HSE06@PBE run on Na2Si2O5 in No. 37 finished: calculated band-gap energy = 6.28 eV
vdW-DF2 run on CdI2-type HfSe2 finished: directional harmonic mean hole mass ⟨1/mh*⟩⁻¹ = 0.618 mₑ
MACE-MPA-0 (machine-learned potential) run on alpha-MnTe in P63/mmc, +1% uniaxial strain along [1-100], other dimensions held finished: strain energy = 0.498 meV atom⁻¹, longitudinal stress in uniaxial tension (+) or compression (−) = 0.667 GPa
DFT-LDA run on CuCl2 in Fm-3m finished: average volume per atom = 17.9 Å³/atom; vs experimental value: CuCl2 (C2/m): volume = 21.92 Å³/atom (diffraction)
GGA-PBEsol run on BaSrPdO3 in No. 44, pressure: 6 GPa finished: average volume per atom = 15.3 Å³/atom
DFT-LDA run on rock-salt ScN in Fm-3m finished: average volume per atom = 10.8 Å³/atom; vs experimental value: volume = 10.94 Å³/atom (diffraction)
PBE+U run on Sr3Ni2Ge4O14 in C2 finished: cell length a = 14.89 Å, unit-cell edge length b = 8.114 Å, c-axis lattice parameter = 5.256 Å, interaxial angle β in the conventional cell = 94.40 °
TPSS run on Ag2PbGeTe4 in Ama2, -2.4% biaxial strain in the (001) plane finished: electron band mass = 0.43 mₑ
MEAM (force field) run on MnFe4 in No. 139 (remark: doubtful: it relaxed to a cell whose proportions differ from the given one's by over 8%; without LO-TO splitting) finished: ω_max(Γ) = 229 cm-1
GGA-PBE run on Zn2As2O7 in No. 12, pressure: 3 GPa finished: calculated direct band gap = 2.256 eV
GGA-PBE run on SrCaZr2O6 in No. 123 finished: lowest ω_opt(Γ) (< 0 if imaginary) = -194.7 cm-1
GGA-PBEsol run on YGaBN3 in No. 8 finished: D_calc = 5.365 g/cc, average nearest-neighbor distance = 1.758 Å, cell length a = 10.36 Å, unit-cell edge length b = 3.122 Å, c-axis lattice parameter = 4.446 Å, interaxial angle β in the conventional cell = 114.4 °
GGA-PBE run on ScRe6Ge6 in No. 191, using the ScMn6Ge6 cell parameters finished: calculated band-gap energy = 0.00 eV
HSEsol run on Sc3InAl2N6 in P3m1, at 8 GPa finished: calculated band-gap energy = 1.52 eV
rev-vdW-DF2 run on Mo2SeTe3 in P-6m2, -1% biaxial strain in the (0001) plane finished: cell length a = 3.440 Å, c-axis lattice parameter = 27.74 Å, D_calc = 7.634 g/cc, average nearest-neighbor distance = 2.666 Å, distance from molybdenum to the closest atom in its first coordination shell = 2.562 Å, first-shell Mo bond distance (max.) = 2.723 Å
r²SCAN run on K2Sn2Se5 in No. 15, pressure: 4.5 GPa (remark: doubtful: the k-points may have missed a band edge, or a crossing of bands) finished: directional harmonic mean hole mass ⟨1/mh*⟩⁻¹ = 0.847 mₑ